DFT results

According to r²SCAN+rVV10, stannite Cu2CdSiTe4 in I-42m has a computed minimum vertical gap between the valence and conduction bands of 0.77 eV and a computed SOC-corrected band gap of 0.58 eV.
According to HSE, a random alloy of Ga1.875Dy0.125O3 in C2/m (remark: 4f levels left out) has a computed minimum vertical gap between the valence and conduction bands of 4.31 eV.
At the r²SCAN level, Cu₂GeTeS₂ in Imm2 shows a computed minimum vertical gap between the valence and conduction bands of 0.47 eV and a computed SOC-corrected band gap of 0.35 eV.
According to r²SCAN, BiNbO4 in P-1 has a computed minimum vertical gap between the valence and conduction bands of 3.06 eV and a computed SOC-corrected band gap of 2.94 eV. In experiments on BiNbO4 (P-1), the optical gap is 3.36 eV (at an unstated temperature, by diffuse reflectance, on a polycrystal).
At the r²SCAN+rVV10 level, V₂O₃(SeO₃)₂ in P2₁/c shows a computed minimum vertical gap between the valence and conduction bands of 2.23 eV.
According to r²SCAN+rVV10, Gd₂GeAt₂ in P3̄m1 has a computed minimum vertical gap between the valence and conduction bands of 0.69 eV and a computed SOC-corrected band gap of 0.00 eV.
At the r²SCAN level, CaPdAs in Pnma shows a computed minimum vertical gap between the valence and conduction bands of 0.39 eV.
At the r²SCAN level, karrooite (MgTi₂O₅) in Cmcm shows a computed minimum vertical gap between the valence and conduction bands of 3.31 eV. In experiments on it, the band gap is 3.6 eV (298 K).
At the r²SCAN level, AlTaO₄ in Pbcn shows a computed minimum vertical gap between the valence and conduction bands of 3.96 eV and a computed SOC-corrected band gap of 3.88 eV.
At the r²SCAN level, BaY₂O₄ in Fd3̄m shows a computed minimum vertical gap between the valence and conduction bands of 4.28 eV.
At the r²SCAN level, ZnO in F4̄3m shows a computed minimum vertical gap between the valence and conduction bands of 1.13 eV. As measured, ZnO (F-43m) has a band gap of 3.27 eV (zinc blende).
At the r²SCAN+rVV10 level, CuSe₂Br in P2₁/c shows a computed minimum vertical gap between the valence and conduction bands of 0.91 eV.
At the r²SCAN+rVV10 level, TlP₂ in P2₁/c shows a computed minimum vertical gap between the valence and conduction bands of 0.26 eV and a computed SOC-corrected band gap of 0.24 eV.
At the r²SCAN+U level, Ba2NiF6 in I4/mmm shows a computed minimum vertical gap between the valence and conduction bands of 5.10 eV.
According to r²SCAN+U, hexagonal MnScO₃ has a computed minimum vertical gap between the valence and conduction bands of 1.36 eV.
At the r²SCAN level, Pb₂NbO₂(SeO₃)₂Cl in P2₁ shows a computed minimum vertical gap between the valence and conduction bands of 2.87 eV and a computed SOC-corrected band gap of 2.76 eV. Experimentally, Pb2NbO2(SeO3)2Cl (monoclinic) has a band gap of 3.67 eV.